Computed values

In the lab, MoOF4 (P21/c) shows a volume of 15.25 Å³/atom (diffraction). BEEF-vdW gives MoOF4 (space group C2/c) an average volume per atom of 16 Å³/atom.